Simulation summary

## ordered GeS0.5Se0.5, 2D sheet
HSE06 results
calculated max. energy gap near E_F: 1.861 eV
calculated E_gap (HOMO-LUMO): 1.861 eV

## Co2FeAl (P4/mmm)
LDA results
electronic density of states near the Fermi level (within about 0.4 eV): 0.568 states/eV per atom
spin polarisation in the vicinity of the Fermi level: -19.94 %
maximum atom-resolved spin moment: 2.763 μB
lab value: CoFe0.5Al0.5 (Pm-3m): ordered moment 2.68 μB (film, 10 nm, for Fe, 300 K, XMCD sum rules)

## ilmenite LiNbO3 (0001), 4.7-Å-thick slab
PBEsol results
average nearest-neighbor distance: 1.899 Å
height difference between the highest and lowest nuclei in the film: 3.120 Å
shortest interatomic distance d_min: 1.891 Å

## MoS2, 2D sheet
PBEsol results
conduction band minimum below the vacuum level: 4.35 eV

## hexagonal LiZn5 (P-62m)
PBE results
volume: 14.6 Å^3/atom

## B2NP (R3m), (11-20) surface, 5.8 Å film
PBEsol results
IP: 5.36 eV

## orthorhombic ZrTi2N3 (010) (Immm), 6.5-Å-thick slab
r2SCAN results
remark: doubtful: it includes the strain energy of another functional's geometry
surface energy per unit area: 1.42 J/m²

## ThPt2Si2 (P4/nmm), (100) surface, 4.3 Å film
PBEsol results
work function: 4.37 eV

## Ag, (111)-oriented slab, ≈12 Å thick, Ag → Cu substitution at the outermost Ag sites
PW91 results
electronic density of states near the Fermi level (within about 0.2 eV): 0.307 states/eV per atom

## orthorhombic MgZnSSe (Pmm2), Br substitutional on Se (Br_{Se}), 1 in every 8 substituted
RPBE results
calculated max. energy gap near E_F: 2.168 eV
calculated E_gap (HOMO-LUMO): 0.000 eV

## TaN, (11-20)-oriented slab, film thickness ~7 Å
PBE results
unit cell dimension a: 2.898 Å
b-axis length: 5.110 Å
average nearest-neighbor distance: 2.151 Å
vertical height h between the lowest and highest atoms: 5.718 Å

## tetragonal Bi2O2Te (101) (I4/mmm), 11.5-Å-thick slab
PBE results
IP: 3.99 eV

## rock-salt ZnO (001) (Fm-3m), 10.7-Å-thick slab
PBEsol results
average nearest-neighbor distance: 2.122 Å
height difference between the highest and lowest nuclei in the film: 8.575 Å
shortest interatomic distance d_min: 2.105 Å

## orthorhombic K4MnZnTe4 (I222)
PBE results
formation energy per atom: -0.83 eV/atom

## orthorhombic PtSi (100) (Pnma), 5.7-Å-thick slab
PBE results
work function: 5.06 eV
lab value: PtSi (Pnma): work function 5.4 eV (300 K)

## tetragonal GeSc2Te4 (I-4m2)
SCAN results
calculated E_g^dir: 0.382 eV